DFT results

Formula, Space group, System, Theory, Remark, Result, experiment
VSnSe4, #164, (0001) plane strained biaxially by -3.6%, PBE+D3(BJ), "doubtful: the average over energy may be far from the value at the Fermi level itself, and can even change the other way", density of electronic states g(E) within roughly 0.2 eV on either side of the Fermi level 0.359 states/eV per atom, -
Fe2Co3Cu3, P4mm, -, PBEsol, -, cell volume per atom 11.0 Å^3/atom, -
NaMnVF6, #102, -, r2SCAN, -, magnetic moment 0.78 μB per atom, -
Ga3SbS4, #139, "(001)-plane biaxial strain: -4.5%, cell clamped out of plane", PBE, doubtful, density of electronic states g(E) within roughly 0.2 eV on either side of the Fermi level 0.424 states/eV per atom, -
wurtzite CdTe, P63mc, at 0.5 GPa, PBEsol, -, cell parameter a 4.573 Å; c 7.502 Å; density ρ 5.866 g/cm^3; ⟨d_NN⟩ 2.804 Å; shortest Cd nearest-neighbour distance 2.804 Å; distance from Cd to its farthest first-shell neighbor 2.808 Å, "CdTe (wurtzite, P63mc) at ambient pressure: a = 4.57, c = 7.47 Å (298 K), density = 5.9 g/cm³ (300 K)"
thortveitite (scandium disilicate), #12, -, PBE, -, cell parameter a 6.551 Å; length of lattice vector b 8.578 Å; c 4.733 Å; density ρ 3.306 g/cm^3; ⟨d_NN⟩ 1.723 Å; conventional unit-cell parameter β 102.9 deg, "a = 6.505, b = 8.501, c = 4.68 Å (295 K, powder X-ray diffraction, on the paper's own axes), density = 3.3 g/cm³ (thortveitite)"
SnGe4STe4, #160, (11-20) plane strained biaxially by +1.5%, rev-vdW-DF2, -, cell volume per atom 27.7 Å^3/atom, -
InPb4Te5, #139, -3% uniaxial strain parallel to [100], PBEsol, "doubtful: the k-mesh, or the interpolation on it, may be too coarse", density of electronic states g(E) within roughly 0.2 eV on either side of the Fermi level 0.166 states/eV per atom, -
NbVWO8, #8, -, r2SCAN, -, electron effective mass m* 0.82 mₑ, -
Tm2NiAl6Si4, R-3m, -, PBE, -, cell volume per atom 18.7 Å^3/atom, -
Co2Pt2PdNi, C2/m, -0.5% biaxial strain in the (001) plane, PBE, -, cell parameter a 8.242 Å; length of lattice vector b 3.795 Å; c 5.319 Å; density ρ 14.00 g/cm^3; ⟨d_NN⟩ 2.625 Å; shortest Pt nearest-neighbour distance 2.630 Å, -
TiWNi3Al3, #160, -, PBEsol, -, density of electronic states g(E) within roughly 0.2 eV on either side of the Fermi level 0.469 states/eV per atom, -
Li2TaNbO6, C2, -1% uniaxial strain along [001], PBE, -, electron effective mass m* 1.65 mₑ, -
In4Se3S, #156, "P3m1 configuration, 0% heteroatomic pairs", optB88-vdW, -, ΔE_f -0.58 eV per atom, -
MgCdZnSe3, P3m1, -, PBEsol, doubtful, density of electronic states g(E) within roughly 0.2 eV on either side of the Fermi level 0.071 states/eV per atom, -
BeSeO4 (beryllium selenate), #82, -, r2SCAN, -, density ρ 3.270 g/cm^3; ⟨d_NN⟩ 1.628 Å; cell parameter a 4.660 Å; c 7.108 Å; average distance from the Se site to its 4 nearest neighbors 1.641 Å, -
SrAl2TiO6, #123, -, SevenNet-l3i5 (machine-learned potential), without LO-TO splitting, maximum zone-center phonon frequency (no LO-TO splitting) 984 cm^-1, -
ZrCl3 (zirconium trichloride), #193, -, LDA, -, calculated bandgap energy 0.00 eV, -
TaNbS5, Pmn21, -, MACE-MPA-0+D3(BJ) (machine-learned potential), doubtful: it relaxed to a cell whose proportions differ from the given one's by over 8%, cell volume per atom 28.2 Å^3/atom, -
Sr2HfZrO6, Fm-3m, at 5 GPa, PBEsol, -, cell volume per atom 13.6 Å^3/atom, -
FeNiB, Fmmm, -1.5% uniaxial strain along [001], PBEsol, -, "density of electronic states g(E) within roughly 0.2 eV on either side of the Fermi level 0.854 states/eV per atom; spin polarization around the Fermi energy -11.96 %; largest single-site spin moment (m_max) 1.580 Bohr magnetons; E(ε) − E(0) 1.902 meV/atom; σ (uniaxial, tension positive) -4.757 GPa", -
SiGe, #119, -, r²SCAN+rVV10, -, cell volume per atom 16.9 Å^3/atom, -
Sn2Ge2SeTe3, Pm, "-2.25% uniaxial strain along [100], other dimensions held", rev-vdW-DF2, -, ⟨d_NN⟩ 2.754 Å; shortest Se nearest-neighbour distance 2.532 Å; distance from Se to its farthest first-shell neighbor 2.836 Å, -
ZrTiSi2, #31, -, r2SCAN, -, density of electronic states g(E) within roughly 0.2 eV on either side of the Fermi level 0.272 states/eV per atom, -
Co2PtPd, #47, (001) plane strained biaxially by +0.75%, PBEsol, -, magnetic moment 1.10 μB per atom, -
CoNiAl2, #10, (010) plane strained biaxially by +1.5%, PBE, -, magnetic moment 0.22 μB per atom, -
PtPdNi2Si4, #6, (010) plane strained biaxially by -1.2%, PET-OMat-S (machine-learned potential), -, E(ε) − E(0) 1.924 meV/atom; direction-averaged in-plane stress σ_ip (positive for tension) -1.848 GPa, -
Si4GeC3, #215, (110) plane strained biaxially by -3%, PBE, -, cell volume per atom 12.4 Å^3/atom, -
CdZn2O3, #44, (001) plane strained biaxially by +1.5%, PBEsol, without LO-TO splitting, maximum zone-center phonon frequency (no LO-TO splitting) 522 cm^-1, -
Sn2CGe, #160, -, SevenNet-l3i5 (machine-learned potential), -, cell volume per atom 20.5 Å^3/atom, -
BaSrRu2O6, #123, (001) plane strained biaxially by -4.5%, PBE, -, cell parameter a 3.830 Å; c 8.468 Å; density ρ 6.992 g/cm^3; ⟨d_NN⟩ 2.114 Å; shortest Sr nearest-neighbour distance 2.708 Å; distance from Sr to its farthest first-shell neighbor 2.804 Å, -
VSnS4, #65, at a pressure of 0.5 GPa, MS2, -, magnetic moment 0.18 μB per atom, -